Simulation summary

compound	symmetry	case	functional	remark	result	expt.
CdZnS2	P3m1	-	PBE+D3(BJ)	-	lowest optical phonon at the zone centre (negative if imaginary) 49.03 cm⁻¹	-
lanthanum yttrium oxide	P3m1	-	PET-OMat-S (machine-learned potential)	-	lowest optical phonon at the zone centre (negative if imaginary) 111.4 cm⁻¹	-
Cu3Au-type Ir3Pa	-	ε_biax = +2.4% in the (001) plane	optB86b-vdW	-	lowest optical phonon at the zone centre (negative if imaginary) 113.6 cm⁻¹	-
ordered Hg0.5Zn0.5Te	R3m	ε_biax = +1.2% in the (0001) plane	DFT-PBEsol	-	lowest optical phonon at the zone centre (negative if imaginary) 25.22 cm⁻¹	-
matlockite-type SrFBr	-	-	DFT-PBEsol	-	lowest optical phonon at the zone centre (negative if imaginary) 90.93 cm⁻¹; mean electronic relative permittivity 3.329; long-wavelength refractive index (mean over directions) 1.825; birefringence (extraordinary less ordinary index) -0.042	refractive index 1.711 (powder, at 589 nm, along c, grain immersion in white light)
ordered In0.5Ga0.5S	P63mc	-	r²SCAN+rVV10	-	lowest optical phonon at the zone centre (negative if imaginary) 21.73 cm⁻¹	-
yttrium orthoaluminate	Imma	under uniaxial strain of -0.75% in the [001] direction	DFT-PBEsol	-	lowest optical phonon at the zone centre (negative if imaginary) 117.3 cm⁻¹; mean electronic relative permittivity 4.253; long-wavelength refractive index (mean over directions) 2.062	unstrained YAlO3 (Pnma): refractive index 1.938 (at 589 nm); unstrained YAlO3 (orthorhombic distorted perovskite (Pbnm), Pnma): electronic permittivity 3.7 (single crystal, along c, 300 K, spectroscopic ellipsometry)
Ni9Pt2Co	Cmmm	-	PET-OMat-S (machine-learned potential)	-	lowest optical phonon at the zone centre (negative if imaginary) 82.85 cm⁻¹	-
zinc-blende gallium(III) arsenide	-	+2% biaxial strain in (001), no Poisson relaxation	bond-order (force field)	-	lowest optical phonon at the zone centre (negative if imaginary) 290.8 cm⁻¹	-
Mg2BaP2	P-3m1	ε_biax = +2.4% in the (10-10) plane	DFT-PBE	-	lowest optical phonon at the zone centre (negative if imaginary) 86.54 cm⁻¹	-
GaInSe3	Cm	-	PET-MAD-S 1.6 (machine-learned potential)	doubtful: it relaxed to a cell whose proportions differ from the given one's by over 8%	lowest optical phonon at the zone centre (negative if imaginary) 35.39 cm⁻¹	-
VTaN2	Pmm2	-	PET-OMat-S (machine-learned potential)	-	lowest optical phonon at the zone centre (negative if imaginary) 240.2 cm⁻¹	-